Computed values

HSEsol predicts that a scandium atom occupying a platinum lattice site in L12 Pt3Ag (sublattice concentration 1/24) has a N(E) within ~0.4 eV of E_F of 0.572 states/eV per atom.

HSE12 gives the (100) surface of RuPdGeSi (Pmn21) (9.4 Å film) a vacuum work function of 4.7 eV.

HSE gives the Ru2 Ti3(110) surface (P4/mmm) (thickness t = 8.6 Å) (remark: doubtful: it includes the strain energy of another functional's geometry) a surface energy γ of 2.6 J m-2.

GGA-PBEsol predicts that Al1 Ca1 Mg1 (P-62m) has a volume per atom of 25 Å^3/atom.

r²SCAN predicts that an iron atom occupying an aluminum lattice site in chalcopyrite silver aluminium selenide (I-42d) (sublattice concentration 1/8) has a theoretical largest spacing between adjacent energy levels near the Fermi level of 0.846 eV and a theoretical energy gap between occupied and unoccupied states of 0.846 eV. Experimentally, undoped AgAlSe2 (I-42d) has a band gap of 2.55 eV.

PET-OMAD-S (machine-learned potential) predicts that Al2 Ba1 Sn2 (P4/nmm) has a single-crystal elastic constant C44 of 17.92 GPa, a Hill-averaged Poisson ratio of 0.362, a longitudinal wave speed c_L in a polycrystal of 3.482 km s⁻¹, a polycrystalline transverse sound velocity of 1.619 km s⁻¹ and a Debye temperature from elastic constants of 181.7 K.

GGA-PBEsol predicts that an antimony atom occupying a germanium lattice site (4-fold site) in Ba1 Ge3 Ir1 (I4mm) (sublattice concentration 1/15) has a substitution energy of 0.0 eV.

GGA-PBEsol predicts that the (010) surface of RbLiCdS2 (C2/m) (8.4 Å film) has a valence band maximum below the vacuum level of 4.6 eV.

TM predicts that Ga1 Sr3 Zn2 (P-3m1) has a N(E) within ~0.4 eV of E_F of 0.667 states/eV per atom.

optB86b-vdW predicts that the (110) surface of Rb3RhH6 (Fm-3m) (9.1 Å film) has a valence band maximum below the vacuum level of 3.8 eV.

HSEsol gives the Hf4 N4 Nb1(001) surface (I4/m) (thickness t = 4.5 Å) a N(E) within ~0.2 eV of E_F of 0.464 states/eV per atom.

HSE gives Cd1 Cl6 Rb4 (R-3c) a theoretical largest spacing between adjacent energy levels near the Fermi level of 5.341 eV and a theoretical energy gap between occupied and unoccupied states of 5.341 eV.

HSE predicts that the Bi2 Ni1 Pt1(10-10) surface (P-3m1) (thickness t = 11.1 Å) (remark: doubtful: it includes the strain energy of another functional's geometry) has a surface energy γ of 0.7 J m-2.

r²SCAN+D3(BJ)-ATM gives K2SrCd2O4 (C2/m) a volume per atom of 18 Å^3/atom.

HSE predicts that a sheet of HRhS2 has a theoretical largest spacing between adjacent energy levels near the Fermi level of 1.699 eV and a theoretical energy gap between occupied and unoccupied states of 1.699 eV.

HSE06+D3(BJ) gives S2 Se8 Sn4 Zr1 (P3m1) a theoretical largest spacing between adjacent energy levels near the Fermi level of 1.188 eV and a theoretical energy gap between occupied and unoccupied states of 1.188 eV.

mTASK predicts that a lanthanum atom occupying a gadolinium lattice site in M'-type gadolinium tantalate (sublattice concentration 1/4) has a total spin moment per cell of 21 μB and a largest single-site spin moment (m_max) of 6.775 μB.

MACE-MPA-0 (machine-learned potential) gives the Fe4 Pd2 Pt3(001) surface (C2/m) (thickness t = 23.0 Å) a surface energy γ of 2.0 J m-2.

HSE03 gives a sheet of ordered Hf0.5Zr0.5SSe (C2/m) (number of layers: 3) a conduction band minimum below the vacuum level of 5.1 eV.

r²SCAN predicts that SrPbZr3O8 (Cm) has a Debye temperature from elastic constants of 363.0 K.

GGA-PBEsol predicts that ordered In0.8Al0.2P0.4Sb0.6 (Imm2) has a lowest zone-center optical phonon frequency (negative if imaginary) of 29.92 1/cm.

LDA predicts that a neutral vacancy on the silicon sublattice (site 3 of 3) in C1 Ge2 Si3 (Cm) (36-site supercell, all Δμ = 0 relative to the elemental phases) (remark: doubtful: it includes the strain energy of another functional's geometry) has a defect formation enthalpy ΔH_f of 3.2 eV.

LDA predicts that a cadmium atom occupying a gallium lattice site in Cr4 Ga1 W1 (F-43m) (sublattice concentration 1/4) (remark: doubtful: it includes the strain energy of another functional's geometry) has a substitution energy of 1.2 eV.

HSE12s gives the ordered Hg0.5Zn0.5Te(110) surface (I-42d) (thickness t = 8.9 Å) a theoretical smallest valence-to-conduction band gap at the same k-point of 1.919 eV.

MS-PBEl gives Mg1 Rh2 Zn2 (P4/mbm) (remark: doubtful: it includes the strain energy of another functional's geometry) an E_form of -0.4 eV atom⁻¹.

r²SCAN gives a neutral As vacancy in La8As3P3N (R-3m) (30-atom cell) a N(E) within ~0.4 eV of E_F of 0.567 states/eV per atom.

PET-OMat-S (machine-learned potential) predicts that C8 Gd1 Ti7 (P4/mmm) (far configuration) has a pair interaction energy E_int (negative values indicate attraction) of 0.095 eV.

HSE predicts that the (10-10) surface of TeO3 (R-3c) (7.2 Å film) has a valence band maximum below the vacuum level of 9.4 eV.

mBEEF gives Bi1 Mn1 Se3 (P21/m) a net magnetization of 0.7 μ_B/atom.

HSE predicts that the In3 Sc2 Sr1(101) surface (P4/mmm) (thickness t = 3.5 Å) has a N(E) within ~0.2 eV of E_F of 1.025 states/eV per atom.

HSE gives Pd substituting for Ag in Sr6AgCu (P-31c) (1 in 4) a N(E) within ~0.4 eV of E_F of 0.755 states/eV per atom.

PET-OMAD-S (machine-learned potential) gives the Cu1 Nb2 Si2(010) surface (Immm) (thickness t = 12.9 Å) a surface energy γ of 2.2 J m-2.